When trigonal Zn2BeS2Se (space group P3m1) ((0001)-plane biaxial strain: +1.5%) is calculated with PBEsol+U, the theoretical band gap is 2.03 eV.

We ran PET-OMAD-S (machine-learned potential) on rhombohedral In2Zn3 (space group R-3m) and found that its shear modulus (Hill average) is 13.44 GPa, its Young's modulus (Hill average) is 37.06 GPa, its elastic constant C11 is 98.53 GPa, its elastic constant C12 is 44.22 GPa, its elastic constant C13 is 39.27 GPa and its elastic constant C33 is 49.95 GPa.

In the lab, unstrained C (diamond, Fd-3m) shows a thermal conductivity of 2000 W/(m K) (293 K). We ran PET-OMat-S (machine-learned potential) on cubic C (space group Fd-3m) (+1.6% uniaxial strain parallel to [001]) and found that its mean lattice thermal conductivity at 300 K is 2057 W/(m K), its lattice thermal conductivity across the c axis at 300 K is 2043 W/(m K), its lattice thermal conductivity along the c axis at 300 K is 2084 W/(m K) and its mean lattice thermal conductivity at 300 K with a single isotope of each element is 2923 W/(m K).

Experiment gives Sc2O3 (Ia-3) a volume of 11.92 Å³/atom (diffraction). We ran DFT (PBEsol) on A-type Sc2O3 and found that its volume is 10.9 Å³/atom.

When tetragonal TiHfCN (space group P4/mmm) (lattice parameters set to HfZrCN values) is calculated with DFT (PBEsol), the density of states within about 0.2 eV of the Fermi level is 0.324 states/eV per atom, the mean Fermi velocity is 6.223 10⁵ m/s, the Drude plasma energy (mean over directions) is 5.435 eV, the Drude plasma energy (in the basal plane) is 5.335 eV, the Drude plasma energy (along c) is 5.629 eV and the resistivity times mean free path, ρλ (mean over directions) is 11.03 10⁻¹⁶ Ω m².

We ran mBJ on rhombohedral ZnGeN2 (space group R-3m) ((0001)-plane biaxial strain: +1.2%) and found that its mean electron mass is 0.37 m_e.

We ran DFT-LDA on double perovskite AgCs2AsBr6 and found that its theoretical band gap is 0.41 eV.

We ran DFT-LDA on trigonal PbAs2O6 (space group P-31m) and found that its volume is 12.4 Å³/atom.

When cubic ordered SnTe0.75Se0.25 (space group Pm-3m) is calculated with DFT (PBEsol), the shear modulus (Hill average) is 28.74 GPa, the Young's modulus (Hill average) is 72.27 GPa, the highest zone-centre vibration of the computed cell is 97.80 cm⁻¹, the Poisson's ratio (Hill average) is 0.258, the longitudinal speed of sound in a polycrystal is 3.674 km/s and the transverse speed of sound in a polycrystal is 2.100 km/s.

When cubic BN ((110)-plane biaxial strain: -1%) is calculated with GFN1-xTB (tight binding), the mean electron mass is 0.85 m_e.

When alpha-GeTe ((0001)-plane biaxial strain: +2%) is calculated with B3LYP, the theoretical smallest direct gap is 1.569 eV.

When Al3BN4 (space group P-43m) is calculated with r2SCAN meta-GGA (remark: doubtful: it includes the strain energy of another functional's geometry), the energy of mixing from BN and AlN in the F-43m structure is 229.6 meV/atom.

When defect chalcopyrite CdGa2Te4 (space group I-4) is calculated with PET-OMAD-S (machine-learned potential), the shear modulus (Hill average) is 17.70 GPa, the Young's modulus (Hill average) is 44.13 GPa, the elastic constant C11 is 42.00 GPa, the elastic constant C12 is 17.95 GPa, the elastic constant C13 is 23.78 GPa and the elastic constant C33 is 48.33 GPa.

We ran DFT (PBEsol) on monoclinic ordered W0.25Mo0.75 (space group P2/m) and found that its lattice constant a is 2.716 Å, its lattice constant b is 4.434 Å, its lattice constant c is 5.203 Å, its density is 12.70 g/cm³, its mean distance to the nearest neighbour is 2.714 Å and its β of the conventional cell is 100.1 °.

When rhombohedral ordered Sc0.5Al0.5N (space group R-3m) (biaxially strained by +1.6% in the (0001) plane, cell otherwise fixed) is calculated with DFT-LDA, the hole mass (harmonic mean over directions) is 0.474 m_e, the energy relative to the unstrained cell is 9.174 meV/atom and the mean in-plane stress, positive in tension is 9.354 GPa.

In the lab, SnNiHf (F-43m) shows a band gap of 0.49 eV (roughly, above 200 K, from the activation of conduction, on a single crystal). We ran GW (G0W0@PBE) on SnNiHf half-Heusler (pressurized to 8 GPa) and found that its theoretical band gap is 0.97 eV.

As measured, CdTe (F-43m) has a volume of 34.01 Å³/atom (diffraction). We ran DFT (PBEsol) on rock-salt CdTe (space group Fm-3m) and found that its volume is 27.0 Å³/atom.

When tetragonal MoAl2 (space group P4/mmm) is calculated with DFT (PBEsol), the density is 4.429 g/cm³, the mean distance to the nearest neighbour is 2.646 Å, the lattice constant a is 4.527 Å, the lattice constant c is 2.742 Å and the mean distance from the Mo site to its 10 nearest neighbours is 2.666 Å.

We ran DFT-LDA on Li2ClF (space group P4/mmm) and found that its volume is 12.1 Å³/atom.

We ran PBE+D3(BJ) on CdCl2-type CdBr2 (space group R-3m) and found that its lowest optical phonon at the zone centre (negative if imaginary) is 75.83 cm⁻¹, its mean lattice thermal conductivity at 300 K is 1.598 W/(m K), its lattice thermal conductivity across the c axis at 300 K is 2.075 W/(m K), its lattice thermal conductivity along the c axis at 300 K is 0.643 W/(m K) and its mean lattice thermal conductivity at 300 K with a single isotope of each element is 1.603 W/(m K).

Experimentally, BP (F-43m) has a volume of 11.77 Å³/atom (diffraction). When hexagonal BP (space group P6_3/mmc) is calculated with PBEsol+D3(BJ), the volume is 9.9 Å³/atom.

When CuAu-ordered GaAlAs2 (space group P-4m2) is calculated with HSE06@PBE, the theoretical smallest direct gap is 1.843 eV.

When trigonal ordered AlSb0.5P0.5 (space group P3m1) is calculated with DFT (PBEsol), the bulk modulus is 65 GPa.

We ran PET-OMAD-S (machine-learned potential) on tetragonal B3N2Sb (space group I-4m2) and found that its volume is 9.6 Å³/atom.

We ran DFT (PBEsol) on cubic Nb3TiC4 (space group Pm-3m) and found that its density of states within about 0.4 eV of the Fermi level is 0.335 states/eV per atom and its highest zone-centre vibration of the computed cell is 616.6 cm⁻¹.

When Sn2Ni3S2 (R-3m) at ambient pressure is measured, the volume is 16.19 Å³/atom (diffraction). We ran DFT (PBEsol) on shandite-type Sn2Ni3S2 (pressurized to 7.5 GPa) and found that its volume is 14.7 Å³/atom.

We ran DFT (PBE) on rock-salt ZrN and found that its density of states within about 0.2 eV of the Fermi level is 0.341 states/eV per atom and its mean Fermi velocity is 10.00 10⁵ m/s.

Experiment gives NiYSb (F-43m) at ambient pressure a thermal conductivity of 2.3 W/(m K) (300 K, lattice part). We ran DFT (PBEsol) on cubic NiYSb (space group F-43m) (pressurized to 1.5 GPa) and found that its lowest optical phonon at the zone centre (negative if imaginary) is 178.1 cm⁻¹, its mean electronic relative permittivity is 18.11, its mean lattice thermal conductivity at 300 K is 10.42 W/(m K), its mean lattice thermal conductivity at 300 K with a single isotope of each element is 10.72 W/(m K), its long-wavelength refractive index (mean over directions) is 4.256 and its birefringence (extraordinary less ordinary index) is 0.000.

When tetragonal ordered Mg0.5Zn0.5O (space group P4/mmm) ((110)-plane biaxial strain: +0.8%) is calculated with DFT (PBEsol), the energy relative to the unstrained cell is 0.991 meV/atom and the mean in-plane stress, positive in tension is 2.227 GPa.

We ran DFT (PBEsol) on SrAgTeF (space group P4/nmm) (remark: without LO-TO splitting) and found that its top optical phonon is 253 cm-1.

Experimentally, OsO2 (P42/mnm) has a volume of 10.75 Å³/atom (diffraction). We ran DFT (PBE) on OsO2 (space group P42/mnm) and found that its volume is 10.9 Å³/atom.

We ran DFT (PBEsol) on TaV3 (space group Fm-3m) and found that its energy of formation is 0.05 eV/atom.